First-principles data

AsCeO2Y (I4mm, No. 107) / DFT (r2SCAN) / calculated band gap 0.31 eV
InAlS3 (Cmc21) / r²SCAN+rVV10 / calculated band gap 2.49 eV
Bi2Ge2Se5 (P-3m1, No. 164) / r²SCAN+rVV10 / calculated band gap 0.60 eV
O5RuS (C2/c, No. 15) / DFT (r2SCAN) / calculated band gap 0.85 eV
AsOSbSr4 (I4mm, No. 107) / r²SCAN+rVV10 / calculated band gap 1.47 eV
Ta2Te (tantalum telluride) (P4/nmm, No. 129) / r²SCAN+rVV10 / calculated band gap 0.00 eV
Bi2CoPdO6 (P21/c) / r²SCAN+U / calculated band gap 1.04 eV
B2O4V (C2/c, No. 15) / r²SCAN+U / calculated band gap 3.66 eV
LiLa2TaO6 (P21/c) / DFT (r2SCAN) / calculated band gap 4.47 eV
LiOsF6 (lithium osmium fluoride) (R-3, No. 148) / DFT (r2SCAN) / calculated band gap 2.06 eV
Ge2Sb2Se5 (P-3m1, No. 164) / r²SCAN+rVV10 / calculated band gap 0.00 eV
BaGa4O7 (barium gallium oxide) (Pmn2_1, No. 31) / DFT (r2SCAN) / calculated band gap 3.49 eV
HgAl2S4 (I-4) / DFT (r2SCAN) / calculated band gap 2.49 eV
NaSr3SbO6 (R-3c) / DFT (r2SCAN) / calculated band gap 3.81 eV
Ca2HfO4 (Pbam) / DFT (r2SCAN) / calculated band gap 4.37 eV
alpha-MnS (Fm-3m) / DFT (r2SCAN) / calculated band gap 1.70 eV
FeO10P2Ti2 (P2_1/c, No. 14) / r²SCAN+U / calculated band gap 1.99 eV
Li2CoW2O8 (lithium cobalt tungsten oxide) (P-1, No. 2) / r²SCAN+U / calculated band gap 3.29 eV; vs measured: optical gap 2.96 eV (powder)
Ba2BiScO6 (Fm-3m) / DFT (r2SCAN) / calculated band gap 2.38 eV
Ca6Se5 (calcium selenide) (C2/m, No. 12) / r²SCAN+rVV10 / calculated band gap 0.52 eV
tungsten diselenide (P6_3mc, No. 186) / r²SCAN+rVV10 / calculated band gap 1.19 eV; vs measured: WSe2 (layer-type, P63/mmc): band gap 1.2 eV
ZrSi2O6 (C2/c) / DFT (r2SCAN) / calculated band gap 5.59 eV
Ba2Zn7F18 (P-1) / DFT (r2SCAN) / calculated band gap 4.98 eV
Pb3TiO5 (lead titanium oxide) (P2_1, No. 4) / DFT (r2SCAN) / calculated band gap 3.03 eV
cadmium tetraphosphide (P2_1/c, No. 14) / DFT (r2SCAN) / calculated band gap 0.62 eV; vs measured: band gap 1.15 eV (monoclinic, polycrystal, thermal gap from electrical measurements, resistivity and Hall constant)
BiInS3 (P21/m) / r²SCAN+rVV10 / calculated band gap 1.58 eV; vs measured: BiInS3 (Pnma): band gap 1.3 eV (film, 500 nm, optical absorption)
strontium lutetium oxide (Cmcm, No. 63) / DFT (r2SCAN) / calculated band gap 3.45 eV
BaO6PdSe2 (C2/c, No. 15) / DFT (r2SCAN) / calculated band gap 1.94 eV; vs measured: band gap 2.15 eV (powder, diffuse reflectance absorption edge)
O7SeTe2 (Pmn2_1, No. 31) / r²SCAN+rVV10 / calculated band gap 3.64 eV
silver antimony sulfide (Pnma, No. 62) / r²SCAN+rVV10 / calculated band gap 1.52 eV; vs measured: AgSbS2 (phase not stated): band gap 1.72 eV
manganese bismuth selenide (C2/m, No. 12) / r²SCAN+rVV10 / calculated band gap 1.00 eV
intermetallic MnGaAl3 (Imma, No. 74) / DFT (r2SCAN) / calculated band gap 0.00 eV